First-principles data

W3Pt2Ni [P4/mmm] by PET-OMat-S (machine-learned potential) → E_form -0.1 eV/atom
TiPtGe [P21/m] by PBEsol+DMFT → largest long-lived d-shell local moment in the paramagnetic state 0.272 Bohr magnetons, largest instantaneous d-shell magnetic moment 1.646 Bohr magnetons, m*/m_band 1.232
SnCd5S3TeSe2 [Cm] by GGA-PBEsol → average volume per atom 22 A^3/atom
V3AuN [P4/mmm], on the lattice of Mn3AuN by PBEsol+DMFT → largest long-lived d-shell local moment in the paramagnetic state 0.451 Bohr magnetons, largest instantaneous d-shell magnetic moment 1.918 Bohr magnetons, m*/m_band 1.511
Lu2AlNbO7 [Cm], +1.6% biaxial strain in the (001) plane, other dimensions held by GGA-PBEsol (remark: doubtful) → effective mass of electrons 2.70 m0
NbCu2 [P6/mmm] by RPA@r²SCAN → E_form 0.0 eV/atom
InGa5AsSb5 [P3m1] by HSE (remark: doubtful: it includes the strain energy of another functional's geometry) → E_form -0.3 eV/atom
B1 cadmium oxide, -1.5% uniaxial strain along [001] by GGA-PBEsol → density of electronic states g(E) within roughly 0.2 eV on either side of the Fermi level 0.195 states/eV per atom, mean carrier speed at the Fermi energy 2.274 10⁵ m/s, strain energy 1.288 meV per atom, uniaxial stress (tension positive) -2.178 GPa
SrPb3 [Pm-3m] by r²SCAN (remark: doubtful) → density of electronic states g(E) within roughly 0.2 eV on either side of the Fermi level 0.467 states/eV per atom, mean carrier speed at the Fermi energy 4.690 10⁵ m/s
lutetia (Lu2O3) [Cmcm], -3% biaxial strain in the (010) plane, other dimensions held by r²SCAN → strong-absorption edge at α = 10 × 10⁴ cm⁻¹ 4.408 eV, reflectance at 589 nm 13.77 %, 589 nm refractive index 2.180, imaginary refractive index (589 nm) 0.000, 193 nm refractive index 2.542, imaginary refractive index (193 nm) 0.430; vs experiment: unstrained Lu2O3 (Ia-3): refractive index = 1.9349 (at 589 nm)
K2LiAg3V2O8 [P-4], +1% biaxial strain in the (001) plane by GW (G0W0 from r²SCAN) → calculated min. direct gap 3.400 eV
hcp ruthenium [P63/mmc], -1.5% uniaxial strain along [11-20] by SevenNet-0 (machine-learned potential) → average volume per atom 14 A^3/atom; vs experiment: unstrained Ru (P63/mmc): volume = 13.57 Å³/atom (diffraction)
LuAgCuAl [F-43m] by r²SCAN → E_form -0.3 eV/atom
SrMoFeP2 [I-4m2], spins 120° spiral by HSE → magnetic moment per atom 0.0 Bohr magnetons per atom
Sc3C2 [R-3m] by MACE-MPA-0 (machine-learned potential) → average volume per atom 17 A^3/atom
CoMn3 [P4/nmm] by r²SCAN+rVV10 (remark: doubtful) → largest local magnetic moment (spin contribution) 2.579 Bohr magnetons
Ta4WSe10 [R3m] by r²SCAN (remark: doubtful: it includes the strain energy of another functional's geometry) → E_form -0.9 eV/atom
In2Al4As5P [P3m1], on the lattice of Ga2Al4As5P by GGA-PBEsol → shear modulus (VRH average) 32.25 GPa, modulus of elasticity (Hill average) 86.63 GPa, C11 138.6 GPa, C12 74.61 GPa, C13 59.10 GPa
Cr2AuSe4 [Fd-3m] by r²SCAN+SOC → density of electronic states g(E) within roughly 0.4 eV on either side of the Fermi level 0.345 states/eV per atom, largest local magnetic moment (spin contribution) 3.115 Bohr magnetons, largest magnitude of the atomic orbital moment μL 0.036 Bohr magnetons
ScHfAu4Si2 [Amm2], on the lattice of ScHfPt4Si2 by GGA-PBEsol → compression modulus 231 GPa
BaSeBr [Immm], on the lattice of BaSBr by r²SCAN → calculated min. direct gap 2.056 eV
GaAl3As4 [R3m], -3% biaxial strain in the (0001) plane, other dimensions held by CHGNet 0.3.0 (machine-learned potential) → strain energy 14.45 meV per atom, mean in-plane normal stress in the tension-positive convention -3.446 GPa
CoNi3Ge2 [P4mm], +1.6% biaxial strain in the (001) plane by LAK → average volume per atom 13 A^3/atom
CrPt5 [Pm] by optB86b-vdW → magnetic moment per atom 0.0 Bohr magnetons per atom